First-principles data

With HSE06, we obtain for Mg3CrN3 (Cmcm, #63) a computed E_g^dir of 1.60 eV.

With HSE06, we obtain for CsFeVSe3 (P2_1/m, #11) a computed E_g^dir of 1.01 eV.

With HSE06, we obtain for Na3TiF6 (P2_1/c, #14) a computed E_g^dir of 3.36 eV.

With HSE06, we obtain for BiMgPtO6 (P4_2nm, #102) a computed E_g^dir of 1.25 eV.

Calculations on Cs3U2SCl10 (I4/mmm, #139) with HSE06 yield a computed E_g^dir of 1.14 eV.

With r2SCAN, we obtain for CaGdAlO4 (I4mm) a computed E_g^dir of 3.83 eV. Measurements on CaGdAlO4 (I4/mmm) find a band gap of 4.5 eV (single crystal).

Calculations on CdBeSe2 (Pna2_1, #33) with HSE06 yield a computed E_g^dir of 2.82 eV, a computed SOC-corrected band gap of 2.69 eV and a computed SOC-corrected minimum direct gap of 2.69 eV.

With HSE06, we obtain for RbAgZn2Cl6 (C2/c, #15) a computed E_g^dir of 4.61 eV and a computed SOC-corrected band gap of 4.53 eV.

Calculations on Li(NH3)2Br (C2/c, #15) with HSE06 yield a computed E_g^dir of 5.58 eV and a computed SOC-corrected band gap of 5.40 eV.

Calculations on Gd2ReO5 (I4/m, #87) with HSE06 yield a computed E_g^dir of 2.08 eV and a computed SOC-corrected band gap of 1.91 eV.

With HSE06, we obtain for CeUBr2Cl4 (Pm, #6) a computed E_g^dir of 2.66 eV.

With r²SCAN+U, we obtain for Mn6O7F5 (P1, #1) a computed E_g^dir of 0.51 eV.

Calculations on Cu3MgScSe4 (P-43m) with HSE06 yield a computed E_g^dir of 2.42 eV and a computed SOC-corrected band gap of 2.40 eV.

With HSE06, we obtain for C10H20Cl3NbO2 (P-1, #2) a computed E_g^dir of 3.38 eV and a computed SOC-corrected band gap of 3.38 eV.

Calculations on Cs3NiH5 (P4/mbm) with HSE06 yield a computed E_g^dir of 3.33 eV and a computed SOC-corrected band gap of 3.11 eV.

Calculations on ThHfFe2H6 (R-3m, #166) with r2SCAN yield a computed E_g^dir of 0.94 eV and a computed SOC-corrected band gap of 0.83 eV.

With HSE06, we obtain for C32H20Cu2Mo4N4O17 (P-1, #2) a computed E_g^dir of 3.32 eV.

Calculations on K2Sb2Se5 (P-1, #2) with r²SCAN+rVV10 yield a computed E_g^dir of 1.05 eV and a computed SOC-corrected band gap of 0.58 eV.

With HSE06, we obtain for MgMnSi4O10 (P4/ncc, #130) a computed E_g^dir of 4.41 eV.

With HSE06, we obtain for BeP2O6 (P2_1/c, #14) a computed E_g^dir of 8.24 eV and a computed SOC-corrected band gap of 8.21 eV.

Calculations on SbCl3 (Pnma, #62) with HSE06 yield a computed E_g^dir of 4.56 eV, a computed SOC-corrected band gap of 4.44 eV and a computed SOC-corrected minimum direct gap of 4.49 eV.

Calculations on Rb2TmYTe4 (P2/m, #10) with r²SCAN+rVV10 (remark: 4f levels left out) yield a computed E_g^dir of 1.61 eV.

With r²SCAN+rVV10, we obtain for KYPuCl6 (P-31c, #163) a computed E_g^dir of 0.65 eV and a computed SOC-corrected band gap of 0.40 eV.

With HSE06, we obtain for Tl2EuP4O12 (I-4) a computed E_g^dir of 2.01 eV.

With HSE06, we obtain for CsRb2Al3F12 (R-3m, #166) a computed E_g^dir of 8.62 eV and a computed SOC-corrected band gap of 8.55 eV.

Calculations on 2H-SnS2 (P-3m1, #164) with GW (G0W0@r²SCAN) yield a computed E_g^dir of 2.98 eV, a VBM quasiparticle weight Z of 0.75, a quasiparticle residue at the bottom of the conduction band of 0.79, a computed SOC-corrected band gap of 2.59 eV and a computed SOC-corrected minimum direct gap of 2.99 eV. In experiments on it, the smallest direct gap is 2.88 eV (optical measurement) and the band gap is 2.28 eV (single crystal, 300 K, indirect, XPS and IPES).

With HSE06, we obtain for EuI2 (Pnma, #62) a computed E_g^dir of 3.26 eV and a computed SOC-corrected band gap of 3.02 eV.

With HSE06, we obtain for RbYbI3 (Pnma, #62) a computed E_g^dir of 3.13 eV, a computed SOC-corrected band gap of 2.53 eV and a computed SOC-corrected minimum direct gap of 2.53 eV.

With HSE06, we obtain for Ce2AsON (P3m1, #156) a computed E_g^dir of 1.06 eV and a computed SOC-corrected band gap of 0.93 eV.

With HSE06, we obtain for Li3AuS2 (Ibam, #72) a computed E_g^dir of 2.81 eV, a computed SOC-corrected band gap of 2.61 eV and a computed SOC-corrected minimum direct gap of 2.61 eV.

With r2SCAN, we obtain for SrLu2O4 (Pnma, #62) a computed E_g^dir of 4.07 eV.

With HSE06, we obtain for Tl2HgF4 (Cmmm, #65) a computed E_g^dir of 3.71 eV, a computed SOC-corrected band gap of 2.86 eV and a computed SOC-corrected minimum direct gap of 3.52 eV.